* BaCaSr4In2O2 (I4/mmm): hybrid DFT (HSE06) density of electronic states g(E) within roughly 0.2 eV on either side of the Fermi level 0.521 states/eV per atom
* Sr2ScSbO6 (R-3): DFT (PBEsol) ⟨ε∞⟩ 4.283, long-wavelength refractive index n∞ averaged over polarisation directions 2.070, linear birefringence (e-ray index minus o-ray index) -0.021
* Pt2AuIn (P4/mmm, #123): PET-OMat-S (machine-learned potential) formation enthalpy -0.32 eV/atom
* HfTiAl2 (P4/mmm, #123), shear strain of +4.5% between the [001] and [110] directions: r2SCAN+SOC density of electronic states g(E) within roughly 0.2 eV on either side of the Fermi level 0.728 states/eV per atom, ⟨vF⟩ 4.432 10⁵ m/s, ΔE vs. the undeformed cell 12.81 meV per atom, τ_shear 5.228 GPa
* 8H-SiC, ε_[0001] = +3%, uniaxial: DFT (r2SCAN) softest optical mode frequency at q = 0 (negative if unstable) 113.4 cm^-1, average lattice thermal conductivity at 300 K 278.8 W m-1 K-1, κL perpendicular to c at 300 K 314.4 W m-1 K-1, κL along the c axis at 300 K 207.5 W m-1 K-1, isotopically pure lattice thermal conductivity κ_pure at 300 K, averaged over x, y and z 312.8 W m-1 K-1 [experiment: unstrained SiC (4H, P63mc): thermal conductivity = 345 W/(m K) (single crystal, along c, 300 K, semi-insulating); unstrained SiC (6H, P63mc): thermal conductivity = 4.9 W/(cm K) (in the basal plane, 298 K); unstrained SiC (phase not stated): thermal conductivity = 4.9 W/(cm K) (approximate)]
* Sc2Ni2Si (Immm, #71): SevenNet-l3i5 (machine-learned potential) (remark: without LO-TO splitting) ω_max(Γ) 387 cm^-1
* CsRbK2OI2 (I4mm): DFT (r2SCAN) (remark: without LO-TO splitting) ω_max(Γ) 269 cm^-1
* SrNi2Si (R-3m): PET-OMat-S (machine-learned potential) softest optical mode frequency at q = 0 (negative if unstable) 76.19 cm^-1
* Mo2GeSi3 (P4/nmm): PBEsol+DMFT calculated Eg 0.00 eV
* rock salt CdS: DFT-LDA (remark: without LO-TO splitting) ω_max(Γ) 145 cm^-1 [experiment: CdS (F-43m): highest zone-centre phonon = 246 cm⁻¹ (film, 4.1 nm, 100 K, in situ resonant Raman)]
* ZnHfN2 (I-42d, #122): DFT (r2SCAN) static dielectric constant κ 11.4
* SrGaAs (P3m1, #156): PET-OMAD-S (machine-learned potential) softest optical mode frequency at q = 0 (negative if unstable) 122.2 cm^-1, average lattice thermal conductivity at 300 K 4.571 W m-1 K-1, κL perpendicular to c at 300 K 4.714 W m-1 K-1, κL along the c axis at 300 K 4.285 W m-1 K-1, isotopically pure lattice thermal conductivity κ_pure at 300 K, averaged over x, y and z 4.582 W m-1 K-1
* beta-Co2As2O7, external pressure of 10 GPa: optB88-vdW+U magnetization M 0.55 μB per atom
* Zr2VCrGe2 (Immm, #71): DFT (r2SCAN) (remark: doubtful) magnetization M 0.10 μB per atom
* NbFe2Ga (Fm-3m), on the lattice of VFe2Ga: DFT (PBEsol) magnetization M 0.00 μB per atom
* Cs2Ag2Cd2Te3Se (C2): r2SCAN-L calculated Eg^dir 1.198 eV
* LuAu2GaS4 (I-4, #82): PET-OMat-S (machine-learned potential) (remark: without LO-TO splitting) ω_max(Γ) 325 cm^-1
* LaIr2SiAs (I4mm, #107): DFT (PBEsol) volume per atom 17.6 Å^3/atom
* Ag2SnPbBr6 (Cm, #8), -1% equibiaxial strain in (001): DFT (PBEsol) softest optical mode frequency at q = 0 (negative if unstable) 15.65 cm^-1, ⟨ε∞⟩ 4.788, long-wavelength refractive index n∞ averaged over polarisation directions 2.188
* Al5P3Bi2 (R3m, #160): BEEF-vdW formation enthalpy -0.22 eV/atom
* SrAg2GeS4 (I222, #23): DFT-LDA (remark: doubtful: the gap is so narrow that the bands may be inverted) harmonic mean of the directional hole effective masses 0.358 m_0
* PbSb2O6 (C2/m, #12): DFT (PBEsol) static dielectric constant κ 19.0
* SrLi2GeS2Se2 (C2, #5): DFT (r2SCAN) softest optical mode frequency at q = 0 (negative if unstable) 86.53 cm^-1, ⟨ε∞⟩ 4.908, long-wavelength refractive index n∞ averaged over polarisation directions 2.215
* Sc3In3GaN7 (R3m, #160), -1% equibiaxial strain in (0001): DFT (PBEsol) (remark: without LO-TO splitting) ω_max(Γ) 647 cm^-1
* Y4LaAl5 (P4/mmm, #123): r2SCAN+rVV10 volume per atom 24.0 Å^3/atom
* BeCd2Zn5S8 (R3m, #160): DFT (PBEsol) harmonic mean of the directional hole effective masses 0.495 m_0, Voigt–Reuss–Hill shear modulus 29.19 GPa, modulus of elasticity (Hill average) 77.39 GPa, elastic constant C11 114.7 GPa, elastic constant C12 51.28 GPa
* PdCu2 (C2/m, #12): MEAM (force field) volume per atom 12.2 Å^3/atom
* BaSrPdAg (F-43m, #216): MS-PBEl density of electronic states g(E) within roughly 0.2 eV on either side of the Fermi level 0.577 states/eV per atom, ⟨vF⟩ 5.398 10⁵ m/s
* Li2PtO3 (C2/m, #12), external pressure of 5 GPa: SevenNet-l3i5 (machine-learned potential) volume per atom 9.2 Å^3/atom
* Mg2LaCu2 (I4/mmm, #139), lattice parameters set to Mg2LaPt2 values: hybrid DFT (HSE06) density of electronic states g(E) within roughly 0.2 eV on either side of the Fermi level 0.581 states/eV per atom
* InGa3Al2Sb6 (P3m1, #156): DFT (PBEsol) (remark: without LO-TO splitting) ω_max(Γ) 317 cm^-1
* CaIn2Te4 (I4/m, #87): DFT (PBEsol) me* 0.25 m_0